Simulation summary

With rSCAN, we obtain for Li2NiHfS4 (space group P2/m) (remark: doubtful: it includes the strain energy of another functional's geometry) a formation energy of -1.31 eV per atom. Calculations on SnSi5Ge6 (space group C2) (+1% biaxial strain in the (010) plane) with HSE06@PBE yield a theoretical smallest direct gap of 1.054 eV. Calculations on α-copper indium selenide (+3% biaxial strain in the (001) plane) with GGA-PBEsol yield a volume of 24.6 Å³ per atom. In experiments on unstrained CuInSe2 (I-42d), the volume is 24.26 Å³/atom (diffraction). Calculations on Sc2MgO4 (space group R3m) (at 5 GPa) with GGA-PBEsol yield a change in volume of -3.153 %. With GGA-PBEsol, we obtain for InGaS3 (space group C2/m) a bulk modulus of 63 GPa. Calculations on zinc-blende indium monophosphide (space group F-43m) (+1% biaxial strain in the (001) plane) with GGA-PBE (remark: without LO-TO splitting) yield a highest zone-center phonon of 280 cm⁻¹. Measurements on unstrained InP (zinc blende (B3), F-43m) find a highest zone-centre phonon of 306.9 cm⁻¹ (confocal micro-Raman). With DFT-LDA, we obtain for tellurium (Te) (space group Pm-3m) (-3.6% biaxial strain in the (001) plane, other dimensions held) (remark: doubtful) a density of states at the Fermi level of 0.532 states/eV per atom. Calculations on Ti2NbN3 (space group Immm) with GGA-PBE yield a volume of 10.0 Å³ per atom. Calculations on BaW6O18 (space group P6mm) with DFT-LDA (remark: doubtful: it includes the strain energy of another functional's geometry) yield a formation energy of -2.63 eV per atom. Calculations on Pb3S2Se (space group P-3m1) with HSE yield a theoretical band gap of 0.48 eV. With GGA-PBEsol, we obtain for ordered Ge0.75Si0.25 (space group R-3m) (+2% biaxial strain in the (0001) plane) an energy relative to the unstrained cell of 9.028 meV/atom and a mean in-plane stress, positive in tension of 3.274 GPa. With GGA-PBE, we obtain for CdMnO2 (space group C2/m) a volume of 12.3 Å³ per atom. Calculations on PtHg3Se3Te (space group P4/mmm) with GGA-PBEsol yield a density of 10.79 g/cm³, a mean distance to the nearest neighbour of 2.794 Å, a lattice constant a of 5.657 Å, a lattice constant c of 5.588 Å and a mean distance from the Hg site to its 6 nearest neighbours of 2.817 Å. Calculations on PtPdCo2Si4 (space group Pm) (-3% uniaxial strain along [010], other dimensions held) with optB88-vdW yield a theoretical band gap of 0.00 eV. With PBE+D3, we obtain for a sheet of Bi3AsSeSTe4 (remark: doubtful) an electron affinity of 4.44 eV. Calculations on ordered Mg0.5Cd0.5S (space group R-3m) (-2.4% uniaxial strain along [11-20], other dimensions held) with GGA-PBE yield a theoretical band gap of 1.31 eV. Calculations on gamma-molybdenum monocarbide (at 10 GPa) with GGA-PBE yield a density of 8.846 g/cm³, a mean distance to the nearest neighbour of 2.179 Å and a shortest distance from Mo to another atom of 2.179 Å. Measurements on MoC (WC type, P-6m2) at ambient pressure find a density of 8.774 g/cm³ (298 K, theoretical, from lattice constants). Calculations on HfWO5 (space group Pmn21) with GGA-PBEsol yield a theoretical band gap of 0.95 eV. With SevenNet-l3i5 (machine-learned potential), we obtain for HfTa3NbC5 (space group I4mm) (-0.75% biaxial strain in the (100) plane) an energy relative to the unstrained cell of 2.245 meV/atom and a mean in-plane stress, positive in tension of -4.184 GPa. Calculations on NiCu (space group Cmmm) with PET-OMat-S (machine-learned potential) yield an energy relative to the CuPt type structure of 52.28 meV/atom. Calculations on Sr2HfSnO6 (space group P4/mmm) with revPBE yield a theoretical smallest direct gap of 3.481 eV. Calculations on a sheet of zirconium disulphide (ZrS2) with DFT-LDA yield an ionization energy of 6.49 eV. Calculations on Y2Sc5N7 (space group R-3m) with PET-MAD-S 1.6 (machine-learned potential) yield a volume of 12.2 Å³ per atom. With MACE-MPA-0 (machine-learned potential), we obtain for Mn2GaAl2Ge (space group P4mm) a formation energy of -0.20 eV per atom.